Simulation summary

crystal; symmetry; observed; theory; average volume per atom [Å³ per atom]
rhombohedral elemental antimony; R-3m; volume 30.14 Å³/atom (diffraction); HSEsol; 29.9
brownmillerite dicalcium ferrite; -; volume 12.40 Å³/atom (diffraction); rVV10; 12.6
PdGa; P213; volume 14.68 Å³/atom (295 K, diffraction); HSE06+D3; 14.1
chromic fluoride; R-3c; -; DFT-r2SCAN; 11.6
RbSb; P212121; volume 42.17 Å³/atom (diffraction); DFT-PBE; 45.0
AgBiP2Se6; R-3; volume 25.30 Å³/atom (293 K, diffraction); r2SCAN0; 27.2
AlB2-type chromium diboride; -; volume 7.82 Å³/atom (diffraction); revPBE+D3; 7.4
spinel cobalt(II) chromite; Fd-3m; volume 10.34 Å³/atom (diffraction); RPBE; 10.8
Rb3Nb2AsSe11; Cc; volume 29.12 Å³/atom (diffraction); r2SCAN+D4; 29.6
Li2BeF4; R-3; volume 10.82 Å³/atom (diffraction); r2SCAN0; 10.5
gamma′-trinickel aluminide; Pm-3m; -; PET-OMat (a learned potential that was trained on PBE), at its own relaxed structure and not DFT's; 11.2
kesterite CZGeSe; -; Cu2ZnGeSe4 (I-42m): volume 21.73 Å³/atom (diffraction); HSEsol; 21.3